Q: What does r2SCAN give for sphene (CaTiSiO5) (space group C2/c, No. 15)?
A: The calculated energy band gap is 3.46 eV.

Task: estimate the r2SCAN result for ScPt4Ga (space group P4/mmm, No. 123).
Answer: volume per atom 15.4 Å^3/atom

Task: estimate the PBEsol+DMFT at 600 K, paramagnetic result for Rb2LiMoCl6 (space group R-3m, No. 166).
Answer: largest PM-state long-lived site magnetic moment along one axis calculated with DMFT 2.8 Bohr magnetons and DMFT band gap in the paramagnetic phase 1.8 eV

Task: estimate the HSE06 result for HBO (space group I41md, No. 109).
Answer: calculated smallest direct gap 9.55 eV

Q: What does r2SCAN+rVV10 give for TlAuSe (space group Pmma, No. 51)?
A: The calculated smallest direct gap is 0.70 eV.

Q: What does r2SCAN give for TlInO2F2 (space group F222, No. 22)?
A: The D_calc is 8.04 g/cc and the cohesive energy of the solid is 3.83 eV per atom.

Task: estimate the r2SCAN result for Tl5Fe3O7 (space group P1, No. 1).
Answer: energy gain of noncollinear order over the lowest collinear state 5.7 meV per magnetic atom, noncollinear stabilization energy with the crystal structure held fixed 3.3 meV per magnetic atom, stabilisation energy of the lowest-energy order found (collinear or non-collinear) with respect to the candidate's own magnetic order 5.7 meV per magnetic atom and ΔE = E(FM) − E(lowest order, noncollinear included) 207 meV per magnetic atom

Q: What does PBE give for LaCrGe3 (space group P63/mmc, No. 194)?
A: The volume per atom is 19.2 Å^3/atom.
When it is measured, the volume is 19.20 Å³/atom (295 K, diffraction).

Q: What does r2SCAN+rVV10 give for CdP2O6 (space group Pbca)?
A: The D_calc is 3.94 g/cc, the decomposition energy ΔEd (compound minus competing phases) is -27 meV/atom and the cohesive energy of the solid is 5.05 eV per atom.
Experiment gives CdP2O6 (orthorhombic, P212121) a density of 3.88 g/cm³ (X-ray diffraction).

Task: estimate the r2SCAN result for HfRu5B (space group P2/m, No. 10) (nonmagnetic calculation).
Answer: ΔEf -0.27 eV per atom

Task: estimate the HSEsol result for NaAgSe (space group P4/nmm).
Answer: calculated energy band gap 0.85 eV

Q: What does r2SCAN give for CsPd3Tl5 (space group P6/mmm, No. 191)?
A: The ΔEf is -0.22 eV per atom.

Task: estimate the PBE result for V5Mo3MnSn (space group Cm).
Answer: ΔEf -0.08 eV per atom

Q: What does PBE give for Sb3AsO6 (space group P21, No. 4)?
A: The ΔEf is -1.26 eV per atom.

Q: What does r2SCAN give for LaEu2NbO6 (space group P21/c, No. 14)?
A: The net spin moment is 0.00 μB per atom.

Task: estimate the r2SCAN result for NiAl (space group P213, No. 198).
Answer: ΔEf -0.64 eV per atom
Measurements on NiAl (Pm-3m) find a formation enthalpy of -117 kJ/mol, or -0.606 eV/atom.

Task: estimate the r2SCAN result for Yb2CdPb (space group Fm-3m).
Answer: D_calc 10.12 g/cc, decomposition energy ΔEd (compound minus competing phases) -35 meV/atom, cohesive energy of the solid 2.57 eV per atom and DOS at EF 0.47 per eV per atom

Task: estimate the LDA result for LiNi3Si (space group R3m, No. 160).
Answer: net spin moment 0.00 μB per atom

Q: What does HSE06 give for Ra2BaPoO6 (space group Fm-3m, No. 225)?
A: The calculated smallest direct gap is 3.84 eV, the D_calc is 7.99 g/cc and the decomposition energy ΔEd (compound minus competing phases) is 13 meV/atom.

Q: What does r2SCAN+U+rVV10 give for W2Br3Cl3 (space group Amm2, No. 38)?
A: The net spin moment is 0.00 μB per atom.

Task: estimate the r2SCAN result for RhCdH (space group P4/mmm, No. 123).
Answer: B0 136 GPa

Q: What does HSE06 give for RbBeP (space group P63/mmc, No. 194)?
A: The volume per atom is 22.4 Å^3/atom.

Q: What does r2SCAN give for BeB7 (space group Cm, No. 8)?
A: The calculated smallest direct gap is 1.58 eV.

Q: What does PBE give for Zn4N2IBr (space group Pmc21, No. 26)?
A: The net spin moment is 0.00 μB per atom.

Task: estimate the r2SCANh result for BaAl4S7 (space group Cm, No. 8).
Answer: volume per atom 22.8 Å^3/atom
In experiments on BaAl4S7 (Pmn21), the volume is 22.61 Å³/atom (293 K, diffraction).

Task: estimate the r2SCAN result for Ba(OH)Br (space group Pnma, No. 62).
Answer: B0 25 GPa

Task: estimate the HSE06 result for Li7Ag5Se6 (space group P-4m2).
Answer: calculated smallest direct gap 1.83 eV

Q: What does r2SCAN+U give for RaVN2F4 (space group I-4m2)?
A: The volume per atom is 15.8 Å^3/atom.

Q: What does r2SCAN+D4 give for Ta2Nb3Te10 (space group P-3m1, No. 164)?
A: The net spin moment is 0.06 μB per atom.

Q: What does r2SCAN give for CsMn2AsPo (space group I4mm, No. 107)?
A: The site magnetic moment (max.) is 4.12 Bohr magnetons, the magnetisation μ0M is 0.00 T and the energy of the lowest non-ferromagnetic order relative to the ferromagnetic state is -313 meV per magnetic atom.

Q: What does r2SCAN+U give for CoF (space group P1, No. 1)?
A: The D_calc is 4.82 g/cc and the decomposition energy ΔEd (compound minus competing phases) is 559 meV/atom.

Task: estimate the PBE result for La2CoFeO6 (space group R-3, No. 148).
Answer: site magnetic moment (max.) 3.42 Bohr magnetons, magnetisation μ0M 0.00 T and energy of the lowest non-ferromagnetic order relative to the ferromagnetic state -35 meV per magnetic atom